First-principles data

## chalcopyrite-type LiPN₂, at 5 GPa
r²SCAN results
volume per atom: 8.9 Å3/atom
observed: LiPN2 (I-42d) at ambient pressure: volume 9.31 Å³/atom (diffraction)

## InGaP₂ in R3̄m
MACE-MPA-0 (machine-learned potential) results
formation enthalpy: -0.03 eV per atom